We ran r²SCAN+rVV10 on scheelite-type potassium tetraoxorhenate(VII) and found that its volume is 16.3 Å³ per atom. Experiment gives KReO4 (I41/a) a volume of 16.92 Å³/atom (diffraction). When B1 Tb1 (#166) is calculated with r²SCAN+D4, the volume is 17.1 Å³ per atom. We ran r2SCAN meta-GGA on Cd2SnS4 (I-42m) and found that its volume is 26.8 Å³ per atom. When Co2 Ga1 Y6 (#71) is calculated with r2SCAN meta-GGA, the volume is 24.9 Å³ per atom. When orthorhombic Y2TiO5 (Pnma) is calculated with PBE0, the volume is 13.3 Å³ per atom. When Ba1 Ge1 O6 Te1 (#188) is calculated with r2SCAN meta-GGA, the volume is 14.6 Å³ per atom. We ran HSE06+D3 on As1 Bi1 Se3 (#160) and found that its volume is 24.3 Å³ per atom. When La4 N4 O1 Sr1 (#139) is calculated with r2SCAN meta-GGA, the volume is 18.4 Å³ per atom. When Cu1 Na1 Te1 (#129) is calculated with r²SCANh, the volume is 22.6 Å³ per atom. Experimentally, it has a volume of 22.73 Å³/atom (diffraction). We ran HSE06 hybrid DFT on alpha-dicobalt diphosphate (#14) and found that its volume is 11.1 Å³ per atom. Experimentally, Co2P2O7 (C2/m) has a volume of 11.36 Å³/atom (298 K, diffraction). We ran r2SCAN meta-GGA on Al35IrN36 (P3m1) and found that its volume is 10.5 Å³ per atom. We ran r²SCAN+D4 on Bi2SbTe3 (P-3m1) and found that its volume is 34.5 Å³ per atom.